mBJ run on ScSiIO6 (P312) finished: hole effective mass m_h* harmonically averaged over directions = 0.748 m0, median optical transition energy E_med = 5.523 eV
vdW-DF-cx run on Hg1 Mg2 S2 Se1 (R3m, no. 160) finished: calculated electronic band gap = 0.93 eV
SCAN+rVV10 run on Br3 Cl1 Cs2 Ge1 (Immm, no. 71), biaxially strained by -3% in the (001) plane finished: V/N = 34.7 Å^3/atom
DFT (r2SCAN) run on Al2 C1 In1 (P63/mmc, no. 194) finished: mass density = 5.092 g/cm3, average nearest-neighbor distance = 2.319 Å, a = 3.126 Å, lattice constant c = 13.94 Å, average of the 12 shortest interatomic distances from the In site = 3.087 Å
DFT (r2SCAN) run on YAu2Sn2 (P4/nmm) finished: E_form = -0.49 eV/atom
DFT (PBEsol) run on SmCuO3 (Pm-3m) finished: E_form = -1.84 eV/atom
DFT-LDA run on Cu2 I6 Mo1 (R-3, no. 148) finished: total magnetic moment per atom = 0.22 Bohr magnetons per atom
SevenNet-0 (machine-learned potential) run on Cr3 Cu2 Nb1 S8 (R-3m, no. 166) finished: lowest zone-center optical phonon frequency (negative if imaginary) = -66.78 cm^-1
PET-OMAD-S (machine-learned potential) run on Hg1 Se7 Te1 Zn7 (P3m1, no. 156) finished: E_form = -0.56 eV/atom
DFT (PBEsol) run on Co1 Cu10 Ru1 (Cm, no. 8), atomic ordering with Imm2 symmetry finished: total magnetic moment per atom = 0.12 Bohr magnetons per atom
DFT (PBEsol) run on Cr1 Ir1 Ti1 Zn1 (F-43m, no. 216), up-up-down-down spin configuration finished: average nearest-neighbor distance = 2.616 Å
rVV10 run on Hf2 Re1 S3 Se3 (Cm, no. 8) finished: E_form = -0.97 eV/atom
PET-OMat-S (machine-learned potential) run on O6 Ru1 Sr2 Ti1 (Fm-3m, no. 225) finished: longitudinal acoustic velocity (polycrystalline average) = 7.255 km/s, aggregate shear-wave velocity V_S = 4.049 km/s, Debye temperature derived from elastic moduli = 581.2 K
DFT-LDA run on F1 Ge1 I3 (Pnma, no. 62), at a pressure of 4.5 GPa finished: calculated lowest direct band-gap energy E_dir = 1.602 eV
DFT (r2SCAN) run on Nb2BiS6 (C2/m) finished: V/N = 23.6 Å^3/atom
DFT (PBEsol) run on Hf5 Ni4 Rh1 (P4/mmm, no. 123) finished: average DOS within approximately ±0.2 eV of the Fermi level = 0.866 states/eV per atom
PET-OMAD-S+D3(BJ) (machine-learned potential) run on O1-NiO2 (P-3m1, no. 164), under uniaxial strain of -1.5% in the [0001] direction finished: V/N = 9.6 Å^3/atom
hybrid DFT (HSE06) run on Au1 Pd3 Y2 (P4mm, no. 99) finished: calculated electronic band gap = 0.00 eV
WC run on MnWO4 (P2/c) finished: total magnetic moment per atom = 0.83 Bohr magnetons per atom
SevenNet-l3i5 (machine-learned potential) run on MoCo2Al (Fm-3m) (remark: without LO-TO splitting) finished: ω_max(Γ) = 185 cm^-1
r²SCAN+rVV10 run on Br12 Os1 S2 (C2/m, no. 12), at a pressure of 0.5 GPa finished: total magnetic moment per atom = 0.13 Bohr magnetons per atom
DFT (PBEsol) run on Ag1 Ca1 Sb1 (Pnma, no. 62), biaxially strained by +1% in the (001) plane finished: calculated electronic band gap = 0.00 eV
LAK run on Bi2 N2 O1 S1 Th4 (C222, no. 21) finished: V/N = 24.5 Å^3/atom
SCAN run on Ca3 Ga2 O6 (I4/mmm, no. 139), under uniaxial strain of +2% in the [100] direction finished: V/N = 12.3 Å^3/atom
rSCAN run on In1 Mn1 Pt1 Ti1 (F-43m, no. 216), in the unit cell of TiMnPtAl (remark: doubtful) finished: total magnetic moment per atom = 0.48 Bohr magnetons per atom
hybrid DFT (HSE06) run on Bi3 Ca1 Fe3 O12 Ti1 (R3, no. 146) finished: mass density = 7.240 g/cm3, average nearest-neighbor distance = 1.994 Å, a = 5.541 Å, lattice constant c = 27.81 Å, average of the 12 shortest interatomic distances from the Ca site = 2.834 Å
DD-r²SCANH run on Sr3Pb5O8 (I4mm) finished: E_onset (α = 10 μm⁻¹) = 3.515 eV, reflectivity at 589 nm = 17.08 %, n at 589 nm = 2.409, optical constant k at λ = 589 nm = 0.000, n at 193 nm = 2.134, optical constant k at λ = 193 nm = 1.454
DFT (PBEsol) run on Bi1 Pt1 Se1 (Pmn21, no. 31), +2.25% shear, axes [001] and [100] finished: average DOS within approximately ±0.2 eV of the Fermi level = 0.533 states/eV per atom, E_strain = 0.891 meV/atom, stress in shear = 0.539 GPa
AM05 run on Cr1 Ir2 (C2/m, no. 12) finished: average DOS within approximately ±0.2 eV of the Fermi level = 0.936 states/eV per atom
r²SCAN+D3(BJ) run on Nb1 Te2 (Pa-3, no. 205) finished: E_form = -0.13 eV/atom
PET-MAD-S 1.6 (machine-learned potential) run on orthorhombic CsPbBr3 (Pnma), -1% biaxial strain in the (010) plane finished: V/N = 38.0 Å^3/atom; vs expt.: unstrained CsPbBr3 (Pnma): volume = 39.83 Å³/atom (diffraction)
PET-OMat-S (machine-learned potential) run on Cu3 Ga2 Ni3 (Pmmm, no. 47), biaxially strained by -1.5% in the (010) plane finished: E_strain = 3.804 meV/atom, mean in-plane stress σ_∥ (positive = tensile) = -3.614 GPa